DFT results

Formula	Symmetry	Case	Theory	Remark	Result	experimental value
Ba4SrAu2S8	I4/mmm	-	MACE-MPA-0 (machine-learned potential)	-	volume per atom 27.7 A^3/atom	-
GaAlO2	R-3m	uniaxial strain ∥ [1-100]: +1.2%	mBEEF	-	calculated energy gap 0.00 eV	-
ZnNi2Ga	P4/mmm	-	r²SCAN+rVV10	-	volume per atom 11.6 A^3/atom	-
NbMo7	Im-3m	-	MACE-MPA-0 (machine-learned potential)	-	minimum optical phonon frequency ω_min at the Γ point (imaginary modes negative) 151.8 cm-1	-
La4Te3SeS3	C2	-	GGA-PBEsol	without LO-TO splitting	highest Γ-point phonon frequency 286 cm-1	-
Li2TlGaSe4	I-4	-	GW (G0W0 from PBEsol)	-	calculated minimum direct band gap 2.253 eV	-
V3SnN	Pm-3m	-	GGA-PBEsol	-	ΔH_f -0.62 eV atom⁻¹	-
Ca2Ti2SnSiO10	C2	under biaxial strain of +2.25% in the (010) plane	r²SCAN	-	volume per atom 12.8 A^3/atom	-
Ag3BiS2Te2	C2	-	GGA-PBEsol	-	volume per atom 28.0 A^3/atom	-
scandium monogermanide (ScGe)	Cmcm	(001)-plane biaxial strain: +1.6%, cell clamped out of plane	PET-MAD-S 1.6 (machine-learned potential)	without LO-TO splitting	highest Γ-point phonon frequency 254 cm-1	-
Al4NSb3	I-42m	+4.5% uniaxial strain along [110]	LDA	-	average DOS within approximately ±0.2 eV of the Fermi level 0.093 states/eV per atom; energy relative to the unstrained structure 12.89 meV per atom; stress along the uniaxial loading direction (positive for tension) 3.846 GPa	-
ditungsten boride (W2B)	I4/mcm	uniaxial strain ∥ [100]: +4.5%	r²SCAN	-	volume per atom 12.5 A^3/atom	unstrained W2B (I4/mcm): volume 12.26 Å³/atom (diffraction)
TiAl2	P6/mmm	-	PET-OMat-S (machine-learned potential)	-	volume per atom 16.2 A^3/atom	TiAl2 (Cmmm): volume 16.09 Å³/atom (diffraction)
Ga3Ge	Fm-3m	-	SCAN+rVV10	doubtful: the k-mesh, or the interpolation on it, may be too coarse	average DOS within approximately ±0.2 eV of the Fermi level 0.337 states/eV per atom; avg. Fermi velocity v_F 13.95 10⁵ m/s	-
scheelite calcium tungsten oxide	-	-	PET-MAD-S 1.6 (machine-learned potential)	-	volume per atom 13.0 A^3/atom	volume 13.03 Å³/atom (diffraction)
VMoSe3Te	P3m1	in the TaMoSe3Te lattice	optB88-vdW	-	net spin moment 0.15 Bohr magnetons per atom	-
anatase (titania)	-	uniaxial strain ∥ [100]: -0.75%	r²SCAN	without LO-TO splitting	highest Γ-point phonon frequency 643 cm-1	unstrained TiO2 (anatase, I41/amd): highest zone-centre phonon 639 cm⁻¹ (powder, Raman)
CaZnIn	C2/m	-	WC	-	ΔH_f -0.40 eV atom⁻¹	-
K2CdBr2Cl2	C2/m	under biaxial strain of -0.75% in the (001) plane	PET-OMAD-S (machine-learned potential)	-	volume per atom 29.6 A^3/atom	-
GePtO4	Cmmm	-	GGA-PBEsol	-	volume per atom 10.1 A^3/atom	-
Na2LiTlCl6	Fm-3m	-	GGA-PBEsol	-	minimum optical phonon frequency ω_min at the Γ point (imaginary modes negative) -89.03 cm-1; mean clamped-ion dielectric constant 3.279; n_avg (long-wavelength limit, mean over directions) 1.811; birefringence Δn (n_e − n_o) 0.000	-
TaNi	P4/mmm	-	PET-OMat-S (machine-learned potential)	-	single-crystal elastic constant C11 299.0 GPa; single-crystal elastic constant C12 128.4 GPa; single-crystal elastic constant C13 131.6 GPa; single-crystal elastic constant C33 288.0 GPa; single-crystal elastic constant C44 102.1 GPa	-
CsRbY2O4	P-6m2	on the lattice of CsRbLa2O4	GGA-PBEsol	without LO-TO splitting	highest Γ-point phonon frequency 424 cm-1	-
La2Cu	I4/mcm	-	MS0	-	ΔH_f -0.07 eV atom⁻¹	-